First-principles data

## monoclinic PbZrO4 [#13]
PBE0 results
ε∞: 4.78
lowest optical phonon frequency ω_opt(Γ): 104 cm-1
highest zone-centre phonon wavenumber with the longitudinal-optical (LO) correction: 720 cm-1

## triclinic magnesium pyrosulfate [#2]
HSE results
ε∞: 2.16
lowest optical phonon frequency ω_opt(Γ): 62 cm-1
highest zone-centre phonon wavenumber with the longitudinal-optical (LO) correction: 1409 cm-1

## pyrochlore calcium pyrotantalate
HSE results
ε∞: 4.12
lowest optical phonon frequency ω_opt(Γ): 55 cm-1
highest zone-centre phonon wavenumber with the longitudinal-optical (LO) correction: 921 cm-1

## monoclinic Ba2ZnO3 [#15]
HSE results
ε∞: 3.78
lowest optical phonon frequency ω_opt(Γ): 53 cm-1
highest zone-centre phonon wavenumber with the longitudinal-optical (LO) correction: 617 cm-1
mean wavenumber of the polar vibrational modes: 141 cm-1

## orthorhombic rubidium stannate [#63]
HSEsol results
ε∞: 2.97
lowest optical phonon frequency ω_opt(Γ): -32 cm-1
highest zone-centre phonon wavenumber with the longitudinal-optical (LO) correction: 729 cm-1

## orthorhombic manganese uranate [#74]
HSE06, on the structure from r2SCAN+U results
ε∞: 5.08

## monoclinic Fe2O2(TeO3) [#14]
HSE06, on the structure from r2SCAN+U results
ε∞: 5.03

## neodymium orthoferrite perovskite
HSE06, on the structure from r2SCAN+U results
ε∞: 5.13
lab value: electronic permittivity = 5.53 (orthorhombic perovskite, single crystal, along b, 300 K, IR reflectivity above phonon frequencies)